With SevenNet-l3i5 (machine-learned potential), we obtain for monoclinic ordered Hf₀.₅Zr₀.₅O₂ in #4 (under biaxial strain of +3.6% in the (010) plane) a volume of 12.5 Å³ per atom.

Calculations on trigonal NbWMo₂S₈ in #156 (under biaxial strain of +1.5% in the (0001) plane) with GFN1-xTB (tight binding) yield a volume of 17.6 Å³ per atom.

Calculations on Ni2In-type MnCoGe (under biaxial strain of +1.6% in the (0001) plane) with SevenNet-l3i5 (machine-learned potential) yield a volume of 12.6 Å³ per atom.

Calculations on RuAsP in Pmn21 (-1.5% uniaxial strain along [001]) with PET-MAD-S 1.6+D3(BJ) (machine-learned potential) yield a volume of 15.3 Å³ per atom.

Calculations on rutile TiO₂ (uniaxial strain ε = +1% along [100]) with PET-OMat-S (machine-learned potential) yield a volume of 10.7 Å³ per atom. In the lab, unstrained TiO2 (P42/mnm) shows a volume of 10.41 Å³/atom (diffraction).

Calculations on rhombohedral Ru₃Co₂Ga₅ in #166 (under biaxial strain of +3% in the (0001) plane) with SevenNet-0 (machine-learned potential) yield a volume of 13.8 Å³ per atom.

Calculations on TaNbO5 in Pmn21 with MACE-MPA-0 (machine-learned potential) yield a volume of 14.4 Å³ per atom.

Calculations on hexagonal WPb₂ in #180 with PBEsol yield a volume of 21.7 Å³ per atom.

Calculations on ZrSiC2 in P63mc with AM05 yield a volume of 13.1 Å³ per atom.

With PET-OMAD-S+D3(BJ) (machine-learned potential), we obtain for rhombohedral Y₃InS₃Se₃ in #160 a volume of 24.0 Å³ per atom.

Calculations on monoclinic Co₃NiC₂ in #6 (under biaxial strain of +1.2% in the (001) plane) with SevenNet-0 (machine-learned potential) yield a volume of 9.3 Å³ per atom.

With SevenNet-l3i5 (machine-learned potential), we obtain for trigonal Mg₃CdZn₂O₆ in #156 (under biaxial strain of +1% in the (0001) plane) a volume of 13.2 Å³ per atom.

Calculations on trigonal Sn₇Si₅ in #156 (P = 1 GPa) with PBE yield a volume of 29.1 Å³ per atom.

Calculations on t-HfO₂ (under biaxial strain of -1% in the (001) plane) with SCAN yield a volume of 10.7 Å³ per atom. Experimentally, unstrained HfO2 (P21/c) has a volume of 11.53 Å³/atom (diffraction).

With PBEsol, we obtain for TiTaCr2N4 in P2/m (at 2.5 GPa) a volume of 9.1 Å³ per atom.

Calculations on MgSnO2 in Pm with PBE yield a volume of 17.1 Å³ per atom.

With PET-OMAD-S (machine-learned potential), we obtain for CuPt-ordered InGaP2 in R3m a volume of 22.7 Å³ per atom.

With r2SCAN, we obtain for orthorhombic VTaO₄ in #36 a volume of 11.6 Å³ per atom.

Calculations on Sn5SeTe4 in I4/mmm with MACE-MPA-0 (machine-learned potential) yield a volume of 31.7 Å³ per atom.

Calculations on LiCl in I4/mmm with rev-vdW-DF2 yield a volume of 20.1 Å³ per atom. As measured, LiCl (Fm-3m) has a volume of 17.00 Å³/atom (diffraction).

With PBE, we obtain for α-CaF₂ (under biaxial strain of -1% in the (111) plane) a volume of 14.0 Å³ per atom. When unstrained CaF2 (Fm-3m) is measured, the volume is 13.59 Å³/atom (diffraction).

With PET-MAD-S 1.6 (machine-learned potential), we obtain for monoclinic Rb₂CaHfSe₄ in #12 a volume of 29.2 Å³ per atom.

Calculations on Zn5S3SeTe in C2221 with PET-OMAD-S (machine-learned potential) yield a volume of 21.4 Å³ per atom.

With r2SCAN, we obtain for In2GeSiO7 in C2/m (C2/m order with 100% unlike pairs) a volume of 12.5 Å³ per atom.